Simulation summary

## W2LiO4 in Fd-3m
PET-OMat-S (machine-learned potential) results
volume per atom: 13 Å³ per atom

## Hf5As5O2 in C2/m
GGA-PBE results
volume per atom: 17 Å³ per atom

## Ta2LuYO8 in P2
MACE-MPA-0+D3(BJ) (machine-learned potential) results
volume per atom: 12 Å³ per atom

## ZnMgO2 in P-3m1, uniaxial [11-20] strain of +1.2%
PET-MAD-S 1.6 (machine-learned potential) results
volume per atom: 10 Å³ per atom

## SiGe in Cm, -2% (010) biaxial strain
Tersoff (force field) results
volume per atom: 21 Å³ per atom

## VGaSr2O6 in Fm-3m
GGA-PBEsol results
volume per atom: 11 Å³ per atom

## TaBi2KO6 in P4mm
r2SCAN meta-GGA results
volume per atom: 16 Å³ per atom

## ZrO2 in P42/nmc
r2SCAN meta-GGA results
volume per atom: 11 Å³ per atom
observed: volume 11.13 Å³/atom (diffraction)

## alpha-Ta2C in P-3m1
PET-MAD-S 1.6 (machine-learned potential) results
volume per atom: 14 Å³ per atom
observed: volume 13.77 Å³/atom (293 K, diffraction)

## Na2CoCrF7 in C2/m
PBE+U results
volume per atom: 13 Å³ per atom
observed: Na2CoCrF7 (C2/c): volume 12.62 Å³/atom (diffraction)

## HfTiN2 in C2/m
r2SCAN meta-GGA results
volume per atom: 11 Å³ per atom

## Zr5C3Si2 in C2/m, external pressure of 3 GPa
r2SCAN meta-GGA results
volume per atom: 15 Å³ per atom

## LiNaSe in P4/nmm
GGA-PBEsol results
volume per atom: 22 Å³ per atom

## FeSb2 in Pnnm
GGA-PBEsol results
volume per atom: 19 Å³ per atom
observed: volume 20.94 Å³/atom (diffraction)

## K2AgMnF6 in Fm-3m
SevenNet-0 (machine-learned potential) results
volume per atom: 16 Å³ per atom

## anti-K2NiF4-type Bi2Ca4O, uniaxial [001] strain of +1.5%
PBE+D3(BJ) results
volume per atom: 27 Å³ per atom